{"compound": "TaS2", "system": "freestanding sheet, ε_biax = -1% in plane", "method": "DFT-PBE", "electronic density of states near the Fermi level (within about 0.2 eV) [states/eV per atom]": 0.492, "strain energy [meV per atom]": 2.583, "mean normal membrane stress (tension positive) [N/m]": -1.230}
{"compound": "Zn2C", "space_group": "Pnnm", "method": "AM05", "ΔEf [eV per atom]": 0.66}
{"compound": "β-CuSe", "system": "(001) plane strained biaxially by +1.6%", "method": "DFT-PBEsol", "remark": "doubtful", "lattice parameter c [Å]": 16.65, "strain component in the direction normal to (001) [%]": -1.013}
{"compound": "tetragonal Ni6PbSb", "space_group": "P4/mmm", "method": "MACE-MPA-0 (machine-learned potential)", "G_VRH [GPa]": 67.72, "Young's modulus E in the Hill approximation [GPa]": 177.0, "stiffness matrix element C11 [GPa]": 224.2, "stiffness matrix element C12 [GPa]": 115.8, "stiffness matrix element C13 [GPa]": 117.0, "stiffness matrix element C33 [GPa]": 226.3}
{"compound": "anatase TiO2", "space_group": "I4_1/amd", "system": "(100) plane strained biaxially by -3%", "method": "DFT-PBEsol", "reciprocal of the direction-averaged inverse hole effective mass [m_0]": 1.385, "strain energy [meV per atom]": 21.91, "average in-plane stress (σxx + σyy)/2 (tensile > 0) [GPa]": -11.07, "expt.": "unstrained TiO2 (anatase, I41/amd): hole mass = 0.8 m_e (298 K)"}
{"compound": "Li2Ag2SeTe", "space_group": "P4mm", "method": "DFT-PBEsol", "density ρ [g/cc]": 6.125, "mean nearest-neighbor separation [Å]": 2.738, "a [Å]": 4.154, "lattice parameter c [Å]": 6.853, "mean Li-site bond distance (CN = 9) [Å]": 2.975}
{"compound": "tetragonal Pb5STe4", "space_group": "I4/mmm", "system": "uniaxial [100] strain of +1.5%", "method": "PET-OMAD-S (machine-learned potential)", "strain energy [meV per atom]": 0.729, "uniaxial normal stress (compression negative) [GPa]": 0.494}
{"compound": "monoclinic Sn3Pb4Si3", "space_group": "Cm", "method": "MACE-MPA-0 (machine-learned potential)", "compression modulus [GPa]": 40}
{"compound": "TiZr3O8", "space_group": "Pmm2", "method": "DFT-PBE", "atomic volume [Å3/atom]": 11.4}
{"compound": "Ta2ReMoP4", "space_group": "Pmm2", "method": "DFT-PBEsol", "atomic volume [Å3/atom]": 14.7}
{"compound": "rhombohedral Sb", "space_group": "R-3m", "method": "DFT-PBEsol", "atomic volume [Å3/atom]": 29.6, "expt.": "volume = 29.96 Å³/atom (4 K, diffraction)"}
{"compound": "trigonal Mn2ZnTe3", "space_group": "P-3m1", "system": "uniaxial [0001] strain of -0.5%", "method": "DFT-PBE", "electronic density of states near the Fermi level (within about 0.2 eV) [states/eV per atom]": 0.450, "spin polarisation near the Fermi level [%]": 10.41, "largest local magnetic moment (spin contribution) [μB]": 4.170}
{"compound": "Heusler MnRu2Si", "method": "DFT-r2SCAN", "calculated Eg [eV]": 0.00}
{"compound": "SnS2", "system": "freestanding sheet, ε_biax = +3% in plane", "method": "DFT-PBEsol", "valence band maximum below the vacuum level [eV]": 6.97}
{"compound": "hexagonal CaMg4Mn", "space_group": "P-6m2", "method": "MACE-MPA-0 (machine-learned potential)", "ΔEf [eV per atom]": 0.20}
{"compound": "tetragonal SrCaRu2O6", "space_group": "I-42m", "system": "(001) plane strained biaxially by +3%", "method": "SevenNet-l3i5 (machine-learned potential)", "atomic volume [Å3/atom]": 12.5}
{"compound": "trigonal SbVSe4", "space_group": "P3m1", "method": "r2SCAN+rVV10", "electronic density of states near the Fermi level (within about 0.2 eV) [states/eV per atom]": 0.598, "spin polarisation near the Fermi level [%]": 43.95, "largest local magnetic moment (spin contribution) [μB]": 1.515}
{"compound": "hexagonal Co3Fe", "space_group": "P-6m2", "method": "SevenNet-0 (machine-learned potential)", "atomic volume [Å3/atom]": 10.0}
{"compound": "trigonal AgAuCuSn", "space_group": "P3m1", "system": "(0001) plane strained biaxially by -3%, remaining dimensions unchanged", "method": "DFT-PBEsol", "electronic density of states near the Fermi level (within about 0.2 eV) [states/eV per atom]": 0.385, "average Fermi velocity [10⁵ m/s]": 9.446, "average in-plane stress (σxx + σyy)/2 (tensile > 0) [GPa]": -7.094}
{"compound": "GaAlN2", "space_group": "R3m", "method": "PBE0@PBE", "calculated lowest direct band-gap energy E_dir [eV]": 4.857}
{"compound": "TaWSSe3", "space_group": "Pm", "system": "+1.5% uniaxial strain along [100]", "method": "r2SCAN+D3(BJ)", "calculated Eg [eV]": 0.00}
{"compound": "rhombohedral Sn", "space_group": "R-3", "method": "DFT-r2SCAN", "density ρ [g/cc]": 6.261, "mean nearest-neighbor separation [Å]": 2.868, "a [Å]": 11.38, "lattice parameter c [Å]": 6.735, "shortest Sn nearest-neighbor distance [Å]": 2.868, "expt.": "Sn (β, white, I41/amd): density = 7298 kg/m³ (298 K)"}
{"compound": "2H-InAs", "method": "DFT-PBE", "remark": "doubtful", "stiffness matrix element C44 [GPa]": 20.00, "isotropic Poisson ratio (VRH)": 0.299, "Vickers hardness (empirical model) [GPa]": 3.473, "longitudinal wave speed cL in a polycrystal [km/s]": 3.869, "polycrystalline transverse sound velocity [km/s]": 2.072, "θD^el [K]": 223.2, "expt.": "InAs (F-43m): Poisson's ratio = 0.3, Knoop hardness = 381 kgf/mm², or 3.74 GPa (300 K), longitudinal speed of sound = 4.2 km/s, transverse speed of sound = 2.35 km/s, Debye temperature = 249 K (bulk value)"}
{"compound": "orthorhombic Cs2AuInCl6", "space_group": "Pmn2_1", "system": "external pressure of 2 GPa", "method": "DFT-PBE", "a [Å]": 4.063, "lattice parameter b [Å]": 9.388, "lattice parameter c [Å]": 15.30, "density ρ [g/cc]": 4.498, "mean nearest-neighbor separation [Å]": 2.658, "shortest bond length from Cl to its first coordination sphere [Å]": 2.381}